| compound | symmetry | case | lab value | functional | remark | result |
|---|---|---|---|---|---|---|
| lead disulfide | I4/mcm | - | - | RPA@r2SCAN | - | E_f -0.50 eV per atom |
| TiTaWMo | Pm | - | - | PET-OMat-S (machine-learned potential) | - | E_f -0.06 eV per atom |
| Hf2Zr2O | P4/mmm | - | - | HSE06 | - | lowest optical phonon frequency at Γ (imaginary shown as negative) 110.2 cm⁻¹ |
| ordered TaIn0.5Al0.5 | I-4m2 | - | - | HSE06 | - | mean density of states in a window of roughly ±0.2 eV centred on EF 0.457 states/eV per atom; mean magnitude of the group velocity on the Fermi surface 5.284 10⁵ m/s |
| La2PtAl3 | R-3m | at p = 2 GPa | - | optB88-vdW | without LO-TO splitting | highest-frequency Γ mode without LO–TO splitting 290 cm⁻¹ |
| zeta-V4C3 | - | - | - | r2SCAN | - | atomic volume 9.7 Å^3/atom |
| TiW2Mo2C5 | P3m1 | - | - | PBEsol | - | speed of sound (shear waves, polycrystal) 4.342 km s⁻¹; elastic Debye temperature θD 661.0 K |
| NaTe | R3m | - | - | PET-MAD-S 1.6+D3(BJ) (machine-learned potential) | - | atomic volume 31.0 Å^3/atom |
| ordered Cd0.75Zn0.25Se0.25Te0.75 | R3m | - | - | PBEsol | - | lowest optical phonon frequency at Γ (imaginary shown as negative) 24.03 cm⁻¹; average κL at room temperature 3.705 W/(m·K); lattice thermal conductivity perpendicular to the c axis at room temperature 3.993 W/(m·K); Tr(κL)/3 at room temperature with zero isotopic mass variance 3.754 W/(m·K) |
| SrGaN | P4/nmm | uniaxial strain ∥ [100]: -2% | - | HSE06 | without LO-TO splitting | highest-frequency Γ mode without LO–TO splitting 718 cm⁻¹ |
| rubidium iodate | R3m | - | - | PET-OMAD-S (machine-learned potential) | - | lowest optical phonon frequency at Γ (imaginary shown as negative) 84.00 cm⁻¹ |
| MgSc2Ru | P4/mmm | - | - | SCAN | - | atomic volume 20.0 Å^3/atom |
| Mg2BeHgZn2S6 | C2 | - | - | PET-OMAD-S (machine-learned potential) | - | E_f -0.94 eV per atom |
| Ba3SrO4 | Pm-3m | - | - | rigid-ion Morse (force field) | doubtful: the cell and its end members may not have kept one structure | energy of mixing ΔE_mix (reference states: BaO and SrO, both in space group Fm-3m) 26.71 meV/atom |
| Heusler LuPd2Sn | - | [001], [110] shear strain component = +2.25% | - | HSE06 | - | mean density of states in a window of roughly ±0.2 eV centred on EF 0.341 states/eV per atom; mean magnitude of the group velocity on the Fermi surface 7.303 10⁵ m/s; strain-induced change in total energy 0.818 meV/atom; stress in shear 0.826 GPa |
| ordered In0.25Ga0.75Se0.875S0.125 | P3m1 | under biaxial strain of +0.5% in the (0001) plane | - | HSE06+D3(BJ) | - | lowest optical phonon frequency at Γ (imaginary shown as negative) 14.06 cm⁻¹ |
| N2SeS2O2 | C2/c | at p = 0.5 GPa | - | r2SCAN+D3(BJ) | - | a 16.10 angstrom; cell length b 4.404 angstrom; cell parameter along the c axis 6.813 angstrom; calculated density 2.822 g cm⁻³; average nearest-neighbor distance 1.536 angstrom; shortest Se nearest-neighbour distance 1.813 angstrom |
| Li2TiO3 | Cmmm | on the lattice of Li2ZrO3 | - | SevenNet-0+D3(BJ) (machine-learned potential) | without LO-TO splitting | highest-frequency Γ mode without LO–TO splitting 576 cm⁻¹ |
| TaB | Cmcm | -0.8% biaxial strain in the (001) plane | unstrained TaB (Cmcm): volume 11.21 Å³/atom (diffraction) | HSEsol | - | atomic volume 10.9 Å^3/atom |
| CsRbLi4BiSb | Pmm2 | at p = 8 GPa | - | evGW@r2SCAN | - | calculated bandgap energy 2.19 eV |
| trirutile-type magnesium ditantalate | - | - | band gap 4.28 eV (absorption edge in optical transmission) | HSE06 | - | calculated direct band gap 4.484 eV |
| bismuth oxyselenide | I4/mmm | under biaxial strain of -1.5% in the (110) plane | - | PBEsol | - | strain-induced change in total energy 5.011 meV/atom; mean in-plane stress σ∥ (positive = tensile) -2.820 GPa |
| CaLaPrZn | I4/mmm | - | - | HSE06 | - | atomic volume 33.9 Å^3/atom |
| A15 V3Sn | Pm-3n | uniaxial strain ∥ [110]: -1% | - | PBEsol | - | mean density of states in a window of roughly ±0.2 eV centred on EF 1.574 states/eV per atom; strain-induced change in total energy -0.173 meV/atom; longitudinal stress in uniaxial tension (+) or compression (−) -0.059 GPa |